DFT results

Calculations on CdZnSSe in Pmm2, No. 25 (1.5 GPa) with PBE yield an effective mass of electrons of 0.12 mₑ.
Calculations on HfZr6CN6 in Cm, No. 8 with PET-MAD-S 1.6 (machine-learned potential) yield a lowest Γ-point phonon frequency excluding acoustic modes (imaginary reported as negative) of 124.7 1/cm.
Calculations on TlPb2 in P6/mmm, No. 191 with r²SCAN (remark: doubtful: differences from other cells or methods may come from unequal k-meshes, smearings or other settings; without LO-TO splitting) yield an ω_max(Γ) of 78 1/cm.
With LDA, we obtain for Sn2GeSi in Pmm2, No. 25 an atomic volume of 26.8 A^3/atom.
With PBE, we obtain for Cu3FeSi4 in R3, No. 146 (5 GPa) a volume change of -3.227 %.
With PBEsol, we obtain for TiSi3C4 in Pm (at 3 GPa) an atomic volume of 10.7 A^3/atom.
With PBE, we obtain for a 2D form of SnPtS2Se2 (isotropic in-plane strain of +2.4%) (remark: doubtful: the result may have an error that comes from the set-up or the analysis) an effective mass of electrons of 0.51 mₑ.
Calculations on Nb2O5 in I4/mmm, No. 139 with PBEsol yield an atomic volume of 18.8 A^3/atom. Measurements on Nb2O5 (C2/c) find a volume of 11.91 Å³/atom (diffraction).
Calculations on Fe5Co4Mn in P4/mmm, No. 123 with LDA yield a net spin moment of 1.97 μB per atom.
Calculations on PtSi in P213, No. 198 with WC yield a density of states N(E) averaged over approximately E_F ± 0.2 eV of 0.218 states/eV per atom.
With PBE+D3(BJ), we obtain for HfMoS4 in Pm, No. 6 ((001)-plane biaxial strain: -1%) a maximum first-shell bond length around hafnium of 2.559 Å and a lattice strain perpendicular to the (001) planes of 0.523 %.
Calculations on PbGeC2 in P3m1 with GW (G0W0@PBE) yield a computed direct band gap of 0.672 eV.
Calculations on In2SeS in Pmn21, No. 31 ((001)-plane biaxial strain: -1.6%) with MACE-MPA-0 (machine-learned potential) yield a strain energy of 1.794 meV atom⁻¹ and an average in-plane stress (σ_xx + σ_yy)/2 (tensile > 0) of -0.693 GPa.
Calculations on VAl3O6 in R3, No. 146 with MACE-MPA-0 (machine-learned potential) yield an atomic volume of 9.2 A^3/atom.
Calculations on Pb2ZrSnO6 in Fmm2, No. 42 with PET-OMAD-S+D3(BJ) (machine-learned potential) yield a configurational energy (Pmm2 ordering taken as zero) of -14.00 meV atom⁻¹.
Calculations on ScInGaN3 in P-3m1, No. 164 with PET-OMAD-S (machine-learned potential) yield an incompressibility of 189 GPa.
Calculations on ZrWAl6 in C2/m, No. 12 ((001)-plane biaxial strain: +2%) with r²SCAN yield a density of states N(E) averaged over approximately E_F ± 0.2 eV of 0.292 states/eV per atom.
With LDA, we obtain for RuIr2NbO8 in Cmmm, No. 65 a ΔH_f of -1.68 eV atom⁻¹.
Calculations on NbMnB2 in Amm2, No. 38 with PET-OMat-S (machine-learned potential) yield an arithmetic mean of the Voigt and Reuss shear moduli of 165.1 GPa, an isotropic Young's modulus in the Voigt–Reuss–Hill (VRH) scheme of 401.8 GPa, a Poisson's ratio (Voigt–Reuss–Hill average) of 0.217, a longitudinal wave speed c_L in a polycrystal of 8.109 km/s, a polycrystalline transverse sound velocity of 4.876 km/s and a Θ_D (elastic) of 742.0 K.
With mBJ, we obtain for PbZrO3 in Pnma, No. 62 a computed band gap of 3.60 eV.
Calculations on Ta2O5 in Pmmn, No. 59 with PBE (remark: doubtful: it includes the strain energy of another functional's geometry) yield a ΔH_f of -2.83 eV atom⁻¹. As measured, Ta2O5 (β) has a formation enthalpy of -489 kcal/mol, or -3.029 eV/atom (powder, 298.15 K, combustion bomb calorimetry).
With GLLB-SC, we obtain for Ge8SSe7 in Cm, No. 8 an effective mass of electrons of 0.26 mₑ.
Calculations on Hg2SnF6 in P-31m, No. 162 with PBEsol yield an atomic volume of 17.2 A^3/atom.
With PBEsol, we obtain for CrNbO4 in Cmcm, No. 63 (lattice fixed to that of CrVO4) a net spin moment of 0.50 μB per atom.
With HSE03, we obtain for a 2D form of W2MoS6 a computed band gap of 2.28 eV.
Calculations on FePt4Co3 in P-4m2, No. 115 with EAM (force field) yield an atomic volume of 12.9 A^3/atom.
With Stillinger-Weber (force field), we obtain for HgZnS2 in P3m1, No. 156 a lowest Γ-point phonon frequency excluding acoustic modes (imaginary reported as negative) of 74.49 1/cm.
Calculations on lonsdaleite Ge with r²SCAN yield an atomic volume of 22.9 A^3/atom. Experiment gives Ge (Fd-3m) a volume of 22.64 Å³/atom (298 K, diffraction).
Calculations on cubic PbTiO3 with PBEsol yield a Poisson's ratio (Voigt–Reuss–Hill average) of 0.278, a longitudinal wave speed c_L in a polycrystal of 6.209 km/s, a polycrystalline transverse sound velocity of 3.441 km/s and a Θ_D (elastic) of 497.6 K. In the lab, PbTiO3 (perovskite, P4mm) shows a Poisson's ratio of 0.2 (ceramic, approximate). In the lab, PbTiO3 (P4mm) shows a Debye temperature of 337 K (polycrystal, calorimetric, specific heat).
Calculations on a sheet of GeBi2Se2Te2 with rVV10 (remark: doubtful) yield an ionization energy of 6.00 eV.
With HSE06@PBE, we obtain for a sheet of Sb2O2ClBr a computed band gap of 2.77 eV.
With MACE-MPA-0 (machine-learned potential), we obtain for TiNbS4 in P-4m2, No. 115 a ΔH_f of -0.80 eV atom⁻¹.